DFT results

DFT (r2SCAN) predicts that Au₃InSnBi (space group R3, rhombohedral) (remark: without LO-TO splitting) has a top zone-centre optical mode of 147 1/cm.
DFT-LDA gives AgTlSe₂ (space group R3̄m, rhombohedral) (remark: without LO-TO splitting) a top zone-centre optical mode of 143 1/cm.
DFT (PBEsol) gives NbSbP₂O₁₀ (space group P4mm, tetragonal) (biaxial ε_∥ = -0.8%, (001) plane) (remark: without LO-TO splitting) a top zone-centre optical mode of 1170 1/cm.
r2SCAN+D3(BJ)-ATM predicts that MgGa2SnN4 (space group I-42m) (remark: without LO-TO splitting) has a top zone-centre optical mode of 673 1/cm.
DFT (r2SCAN) gives Cd₅S₄Se (space group I4̄, tetragonal) (remark: without LO-TO splitting) a top zone-centre optical mode of 287 1/cm.
DFT (PBEsol) predicts that W₃VSi₂C₆ (space group P3m1, trigonal) (under 10 GPa) (remark: without LO-TO splitting) has a top zone-centre optical mode of 817 1/cm.
DFT (r2SCAN) predicts that Pb2Zn2SeSTe2 (space group Pm) (on the lattice of Pb2Sn2SeSTe2) (remark: doubtful: a control may not isolate what it is meant to, or may not be quite as described; without LO-TO splitting) has a top zone-centre optical mode of 316 1/cm.
DFT (PBEsol) gives MgHg₃SeTe₃ (space group R3m, rhombohedral) (remark: without LO-TO splitting) a top zone-centre optical mode of 254 1/cm.
MACE-MPA-0 (machine-learned potential) gives B₅Bi₂As₂Sb (space group R3m, rhombohedral) (remark: without LO-TO splitting) a top zone-centre optical mode of 504 1/cm.
DFT (r2SCAN) predicts that RuAsTe (space group P21/c) (+5.4% shear strain between [100] and [010]) (remark: without LO-TO splitting) has a top zone-centre optical mode of 307 1/cm.
hybrid DFT (HSE06) predicts that TiNiPd2 (space group P4/mmm) (at 9 GPa) (remark: without LO-TO splitting) has a top zone-centre optical mode of 254 1/cm.
PET-OMat-S (machine-learned potential) predicts that BeHg₂ZnTe₄ (space group R3m, rhombohedral) (remark: without LO-TO splitting) has a top zone-centre optical mode of 452 1/cm.
PET-OMAD-S (machine-learned potential) predicts that CaCrO4 (space group I41/amd) (remark: without LO-TO splitting) has a top zone-centre optical mode of 924 1/cm.
DFT (PBEsol) predicts that CdHg₂ZnS₄ (space group Cm, monoclinic) (-0.5% uniaxial strain parallel to [100]) (remark: without LO-TO splitting) has a top zone-centre optical mode of 313 1/cm.
r2SCAN+D3(BJ) predicts that 2H-NbSe₂ (space group P6₃/mmc, hexagonal) (biaxial ε_∥ = +3%, (0001) plane) (remark: without LO-TO splitting) has a top zone-centre optical mode of 276 1/cm.
DFT (r2SCAN) gives Hf₂SeS (space group Imma, orthorhombic) (remark: without LO-TO splitting) a top zone-centre optical mode of 307 1/cm.
DFT (r2SCAN) predicts that Ra₂LaBiO₆ (space group C2/m, monoclinic) (remark: without LO-TO splitting) has a top zone-centre optical mode of 650 1/cm.
DFT (r2SCAN) gives Sr₂Ni₂GaGe (space group P4mm, tetragonal) (remark: without LO-TO splitting) a top zone-centre optical mode of 224 1/cm.
PET-MAD-S 1.6 (machine-learned potential) predicts that Fr2SbIBr4 (space group I4mm) (remark: without LO-TO splitting) has a top zone-centre optical mode of 198 1/cm.
MACE-MPA-0 (machine-learned potential) gives RhCu₂Zn₃ (space group P4/mmm, tetragonal) (remark: without LO-TO splitting) a top zone-centre optical mode of 188 1/cm.
DFT-LDA gives AlB₂ (space group P6/mmm, hexagonal) (+0.5% uniaxial strain parallel to [0001]) (remark: without LO-TO splitting) a top zone-centre optical mode of 1005 1/cm. In the lab, unstrained AlB2 (hexagonal AlB2-type, P6/mmm) shows a highest zone-centre phonon of 980 cm⁻¹ (Raman scattering).
DFT (r2SCAN) gives SnGeC (space group P3m1, trigonal) (remark: without LO-TO splitting) a top zone-centre optical mode of 716 1/cm.
DFT (PBEsol) predicts that Al4N2PAs (space group I-4) (remark: without LO-TO splitting) has a top zone-centre optical mode of 616 1/cm.
GFN1-xTB (tight binding) gives In₄P₂AsSb (space group P3m1, trigonal) (remark: without LO-TO splitting) a top zone-centre optical mode of 335 1/cm.